Computed values

| Crystal | Space group | Case | Theory | Remark | Result | experimental value |
|---|---|---|---|---|---|---|
| Zr4CN3 | R-3m | - | DFT (r2SCAN) | - | charge-current spin polarization P_j (majority spin positive) 0.00 %; ω_p,min over all directions 5.97 eV; maximum plasma frequency over all directions 7.17 eV; ρλ product 9.8 10⁻¹⁶ Ω m²; ρλ figure of merit along the optimum axis 8.9 10⁻¹⁶ Ω m²; ρλ along the worst axis 12.1 10⁻¹⁶ Ω m² | - |
| Zn2SeS | R3m | - | Boltzmann equation in r2SCAN | - | proportion of κ_L due to wave-like phonon tunnelling at 300 K (Boltzmann equation, r2SCAN) 0.71 %; lattice thermal conductivity anisotropy ratio κ_max/κ_min at 300 K (BTE, r2SCAN) 1.06; 300 K lattice thermal conductivity (LTC) in the lowest-κ direction from r2SCAN Boltzmann transport calculations 16.69 W/mK; average relative linewidth ⟨Γ/ω⟩ at 300 K from the r2SCAN phonon Boltzmann equation 1.51 %; isotropic average of the lattice thermal conductivity at 300 K at the r2SCAN level 17.4 W/mK | - |
| MgMnSiO4 (magnesium manganese orthosilicate) | Pnma | - | r2SCAN+rVV10 | - | theoretical band-gap energy 2.9 eV | - |
| Ba-Ca-Pb compound BaCaPb | Pnma | - | DFT (r2SCAN) | - | V/N 39 Å³/atom | - |
| hafnium zirconium oxide (Hf2ZrO) | Cc | - | DFT (r2SCAN) | - | density 11.06 g/cm^3; energy relative to competing phases 6 meV atom⁻¹; cohesive energy E_c 6.79 eV per atom; Fermi-level density of states 0.27 per eV per atom | - |
| NaCl-type hafnium(IV) carbide | - | - | r2SCAN+rVV10 | - | enthalpy of formation -1.1 eV per atom | formation enthalpy -218.8 kJ/mol |
| Ca-Cu-Zn compound Ca2Cu12Zn5 | R-3m | - | DFT (r2SCAN) | - | bandwidth of hyperbolic dispersion 0.00 eV; CIELAB chroma C*_ab 8; lightness L* 89; a* 4; b* value 7; minimum plasma frequency over polarization directions 5.36 eV | - |
| PbSiO4 | I-4 | - | DD-r2SCANH with spin-orbit coupling | - | theoretical band-gap energy 5.1 eV | - |
| T2-Al2MgC2 | - | - | r2SCAN+rVV10 | - | V/N 11 Å³/atom | volume 11.49 Å³/atom (298 K, diffraction) |
| yttrium indium nitride (Y3InN) | Pm-3m | - | DFT (r2SCAN) | - | optical transmission window width above the lowest-energy plasmon 0.36 eV; bandwidth of hyperbolic dispersion 0.00 eV; CIELAB chroma C*_ab 4; lightness L* 77; a* 4; b* value 0.0 | - |
| thallium sulfide (Tl3S2) | Pm | (201) facet | r2SCAN+rVV10 | - | γ_surf 0.3 J/m^2 | - |
| NaBa4Al2B8O18Br3 | P42nm | - | r2SCAN0 | - | enthalpy of formation -2.9 eV per atom | - |
| Zn2Sn2SbAs3 | C2 | (20-1) surface | r2SCAN+rVV10 | may be polar | γ_surf 0.8 J/m^2 | - |
| niobium molybdenum carbide (NbMoC) | Fdd2 | (101) facet | DFT (r2SCAN) | - | γ_surf 2.6 J/m^2 | - |
| ZnMgSi2As4 | I-4 | - | DFT (r2SCAN) | - | V/N 22 Å³/atom | - |
| Cu2SiSe3 | Cc | - | DFT (r2SCAN) | - | theoretical band-gap energy 0.7 eV | - |
| NiTe2O5 | Pnma | - | r2SCANh | - | V/N 14 Å³/atom | volume 14.20 Å³/atom (diffraction) |
| Y4BS3 | Pm-3m | - | DFT (r2SCAN) | - | theoretical band-gap energy 0.0 eV | - |
| Ni-Cu compound NiCu3 | Cmmm | (001) facet | DFT (r2SCAN) | - | γ_surf 1.6 J/m^2 | - |
| α-ZrSi | Pnma | (210) surface | DFT (r2SCAN) | - | WF 4.1 eV | - |
| strontium vanadium oxide (Sr4V4O11) | C2/m | - | HSE06, on the structure from r2SCAN | - | electronic dielectric constant 4.59 | - |
| Mg2BN2Br | C2/c | - | DFT (r2SCAN) | - | r2SCAN phonon thermal conductivity in the a direction at 300 K from Boltzmann transport theory 4.77 W/mK; r2SCAN lattice thermal conductivity κ_L in the b direction at 300 K from the phonon Boltzmann equation 4.49 W/mK; lattice contribution to the c-axis thermal conductivity at 300 K from Boltzmann transport theory at the r2SCAN level 4.09 W/mK; Λ at κ_cum/κ_L = 0.5 (r2SCAN phonon BTE, 300 K) 9.1 nm; mean κ_lat at 300 K with no phonon–isotope scattering (r2SCAN phonon BTE) 4.56 W/mK; τ_4ph⁻¹/τ_tot⁻¹ for heat-carrying modes (r2SCAN-BTE, T = 300 K) 18.0 % | - |
| Sr2RuNbO6 | P21/c | - | DFT (r2SCAN) | - | density 6.15 g/cm^3; energy relative to competing phases 6 meV atom⁻¹; cohesive energy E_c 6.01 eV per atom; Fermi-level density of states 0.35 per eV per atom | - |
| dysprosium magnesium silicide (Dy2MgSi2) | P4/mbm | - | DFT (r2SCAN) | - | λ × mean-squared phonon energy from r2SCAN (SOC correction included, if any) 136 meV²; logarithmic average phonon frequency ω_log 19.7 meV | - |